Computed values

formula; space group; system; measured; theory; result
Mg₂NCl; #166; -; -; DD-RSH-CAM; theoretical min. direct gap 4.513 eV
CsRbH4N2; Pm; -; -; HSE06; theoretical min. direct gap 3.378 eV
HfSn₃S₇Se; #160; -; -; MGGAC; theoretical min. direct gap 1.548 eV
Hf2N2Se; P-3m1; -; -; HSEsol; theoretical min. direct gap 2.741 eV
Cu₃As (copper arsenide); #221; -; -; LDA; theoretical min. direct gap 0.631 eV
Cu₂AlBSe₄; #82; +3% axial strain along [001] at fixed cross-section; -; HSE06; "theoretical min. direct gap 2.475 eV; strain energy Es 6.093 meV atom⁻¹; uniaxial stress (+ tensile, − compressive) 3.312 GPa"
BePb₄SSe₄; #160; -; -; HSE06; "theoretical min. direct gap 1.817 eV; harmonic mean of the directional hole effective masses 0.593 mₑ"
Sn₂ZrS₃Se₃; #156; at a pressure of 1 GPa; -; HSE06; theoretical min. direct gap 1.899 eV
Mg₃Zn₄S₇ (magnesium zinc sulfide); #160; using the Mg₃Zn₄Se₇ cell parameters; -; HSE06; theoretical min. direct gap 2.766 eV
MoWSe₂Te₂; #156; -; -; r2SCAN+rVV10; theoretical min. direct gap 1.191 eV
ScNbO4; Cmc21; +1.6% biaxial strain in the (001) plane; unstrained ScNbO4 (monoclinic wolframite-type, P2/c): band gap 4.8 eV (powder, UV-vis diffuse reflectance); WC; theoretical min. direct gap 2.931 eV
KLaO₂ (potassium lanthanum oxide); #194; -; -; HSE06; theoretical min. direct gap 5.304 eV